monoclinic Ti₃Co₂Al₂ in #12, under biaxial strain of +0.75% in the (001) plane; GGA-PBEsol; longest Al bond length in the first coordination shell 3.222 Å; εzz (z normal to the (001) plane) -0.827 %
GaAlN2 in P3m1; GGA-PBEsol; bulk elastic modulus 196 GPa
LaAlZrO5 in Amm2, at 6 GPa; DFT-LDA; calculated E_gap 3.37 eV
triclinic GaInSiGeO₇ in #1; GGA-PBE (remark: doubtful); hole effective mass (harmonic mean over directions) 2.769 m_0
Zn4Te3O in Cm; HSE06@PBE; calculated E_gap 1.80 eV
rhombohedral MnFe₂Ge in #166, under biaxial strain of +1.5% in the (0001) plane; GGA-PBE (remark: doubtful); εzz (z normal to the (0001) plane) -0.812 %
Sn2CSi in P-4m2; GGA-PBEsol; average volume per atom 21.1 Å^3/atom
tetragonal Pb₂HfTiO₆ in #123; GGA-PBEsol; softest optical mode frequency at q = 0 (negative if unstable) -195.4 cm^-1
hexagonal AlNbC₂ in #186; r2SCAN meta-GGA; electron effective mass m* 0.36 m_0
Rh5PtB6 in R32, -0.5% biaxial strain in the (0001) plane; MACE-MPA-0 (machine-learned potential); ΔE vs. the undeformed cell 0.526 meV/atom; mean in-plane normal stress in the tension-positive convention -1.643 GPa
W2MoS4Se2, sheet, +1% biaxial strain in its plane; GFN1-xTB (tight binding); hole effective mass (harmonic mean over directions) 1.248 m_0; ΔE vs. the undeformed cell 2.274 meV/atom; average in-plane stress σ2D (+ tensile, − compressive) 1.172 N/m
NaSr2SiI in P4mm, +2% uniaxial strain along [001]; WC; calculated E_gap 0.00 eV
monoclinic Zr₆C₅N in #12; DFT-LDA; formation energy from the elements -1.16 eV/atom
rhombohedral InAlNSb in #160, using the InGaNSb cell parameters; revPBE+D3; electronic density of states near the Fermi level (within about 0.2 eV) 0.246 states/eV per atom
hexagonal YH₃O₃ in #176, using the PrH₃O₃ cell parameters; GGA-PBE; mean nearest-neighbour distance 1.192 Å; average distance from the Y site to its 15 nearest neighbors 2.647 Å
orthorhombic calcium carbonate in #62, under biaxial strain of +1.6% in the (001) plane; r2SCAN meta-GGA; unit-cell edge length a 6.707 Å; unit-cell parameter b 8.653 Å; lattice constant c 4.331 Å; mass per unit volume 2.645 g/cm^3; mean nearest-neighbour distance 1.507 Å; minimum distance from O to its nearest neighbors 1.283 Å [measured: CaCO3 (Pnma): a = 7.15, b = 8.48, c = 4.13 Å (diffraction, on the paper's own axes); unstrained CaCO3 (aragonite, Pnma): density 2.93 g/cm³ (specific gravity)]
BaSc2B2O7 in R32; GGA-PBE; average volume per atom 18.0 Å^3/atom
Cr2AlAs in P21, -3% biaxial strain in the (100) plane; PET-OMat-S (machine-learned potential); average volume per atom 13.2 Å^3/atom
HfZr3O8 in Pmmm, on the lattice of HfTi3O8; r2SCAN meta-GGA; calculated E_gap 4.52 eV
monoclinic ZrSi₇C₈ in #6; GGA-PBEsol (remark: doubtful); electron effective mass m* 0.48 m_0
CuAu-I-type PdMn; GGA-PBE (remark: not the ground state); mass per unit volume 8.832 g/cm^3; mean nearest-neighbour distance 2.712 Å; unit-cell edge length a 2.983 Å; lattice constant c 3.408 Å; average distance from the Pd site to its 12 nearest neighbors 2.802 Å [measured: a = 2.877, c = 3.585 Å (diffraction)]
orthorhombic Cd₂SnZnO₄ in #38, at 6 GPa; MACE-MPA-0+D3(BJ) (machine-learned potential); average volume per atom 13.2 Å^3/atom
trigonal hafnium silicate in #164; GGA-PBE; unit-cell edge length a 5.552 Å; lattice constant c 10.19 Å; mass per unit volume 3.304 g/cm^3; mean nearest-neighbour distance 1.748 Å; minimum distance from Si to its nearest neighbors 1.626 Å; longest Si bond length in the first coordination shell 1.673 Å [measured: HfSiO4 (hafnon, I41/amd): density 6.97 g/cm³ (calculated from X-ray cell, synthetic)]
tetragonal rubidium azide in #123; DFT-LDA; average ε∞ 2.562; n_avg (long-wavelength limit, mean over directions) 1.601; extraordinary minus ordinary refractive index 0.414; softest optical mode frequency at q = 0 (negative if unstable) 126.8 cm^-1